Computed values

ordered Mg0.75Zn0.25S0.5Te0.5 [Pmm2] was studied in evGW0@r2SCAN, where its calculated smallest valence-to-conduction band gap at the same k-point equals 3.467 eV.

Within BEEF-vdW, Ge4Pd3PtTi4 [P-43m] is found to have a hole eff. mass (directional harmonic avg.) of 0.818 mₑ, a Hill shear modulus of 45.30 GPa, a Young's modulus (Voigt–Reuss–Hill average) of 121.6 GPa, a largest normal-mode wavenumber at the simulation cell's Brillouin-zone center of 258.5 cm-1, a mixing energy relative to TiPtGe and TiPdGe in the F-43m structure of 0.818 meV atom⁻¹ and a Poisson's ratio (Voigt–Reuss–Hill average) of 0.342.

Within DD-RSH-CAM, ordered BaS0.2Se0.8 [Immm] (+2.4% uniaxial strain along [010], other dimensions held) is found to have a calculated energy band gap of 3.49 eV.

Within rVV10, Hf2S2Se4Zr [C2/m] (-1% biaxial strain in the (001) plane) is found to have a cell volume per atom of 24.6 A^3/atom.

Within DFT (r2SCAN), Al4Ni3Ru [P4/mmm] is found to have a theoretical density of 6.559 g/cm³, an average nearest-neighbour interatomic distance of 2.502 Å, an a of 2.956 Å, a cell length c of 11.16 Å and an average of the 14 shortest interatomic distances from the Ni site of 2.672 Å.

Within DFT-PBEsol, AlInS2Se [Cc] is found to have a Hill shear modulus of 13.65 GPa, a Young's modulus (Voigt–Reuss–Hill average) of 34.03 GPa, a largest normal-mode wavenumber at the simulation cell's Brillouin-zone center of 455.3 cm-1, a mixing energy relative to In2S2Se and Al2S2Se in the I41md structure of -5.429 meV atom⁻¹, a Poisson's ratio (Voigt–Reuss–Hill average) of 0.246 and a longitudinal wave speed c_L in a polycrystal of 3.400 km/s.

AgCu5Si [P4/mmm] (on the lattice of Pd5AgSi) was studied in DFT-PBEsol, where its e-ph resistivity at room temperature (I ∥ ab) equals 12.37 μΩ·cm, its c-axis ρ_e-ph at room temperature equals 12.80 μΩ·cm, its electron-phonon mass enhancement parameter λ equals 0.515 and its electronic mean free path ℓ at room temperature equals 7.829 nm.

Ga2Hf2MoV [P-4m2] was studied in DFT-PBEsol, where its lowest ω_opt(Γ) (< 0 if imaginary) equals 94.03 cm-1.

Within DFT-PBEsol, D019 yttrium trialuminide is found to have an e-ph resistivity at room temperature (I ∥ ab) of 24.52 μΩ·cm, a c-axis ρ_e-ph at room temperature of 11.47 μΩ·cm, an electron-phonon mass enhancement parameter λ of 0.286 and an electronic mean free path ℓ at room temperature of 10.43 nm.

InLa2OSc [P4/mmm] was studied in MACE-MPA-0 (machine-learned potential) (remark: without LO-TO splitting), where its highest phonon wavenumber at q = 0 (without LO–TO splitting) equals 284 cm-1.

AgCdY2 [P4/mmm] was studied in WC, where its cell volume per atom equals 23.9 A^3/atom.

Within HSEsol, Co2NiGa [F-43m] is found to have an average DOS within approximately ±0.2 eV of the Fermi level of 0.458 states/eV per atom, a spin polarisation near the Fermi level of -42.48 % and a maximum site-projected spin moment of 1.927 μB.

Within DFT-PBEsol, orthorhombic barium silicide [Pnma] (-3% uniaxial strain along [010]) is found to have a cell volume per atom of 27.4 A^3/atom. Experimentally, unstrained BaSi2 (Pnma) has a volume of 29.03 Å³/atom (diffraction).

Cu5Sn [F-43m] was studied in DFT-PBEsol, where its average DOS within approximately ±0.2 eV of the Fermi level equals 0.409 states/eV per atom, its unscreened plasma energy averaged over polarisation directions equals 6.848 eV and its direction-averaged ρλ equals 8.769 10⁻¹⁶ Ω m².

ordered Sn0.4Si0.4Ge0.2 [R3m] (-1.6% uniaxial strain along [0001]) was studied in DFT-PBEsol, where its lowest ω_opt(Γ) (< 0 if imaginary) equals 34.41 cm-1.

Within r2SCAN+D3(BJ)-ATM, ordered Mg0.75Cd0.25S [P-4m2] is found to have a cell volume per atom of 23.0 A^3/atom.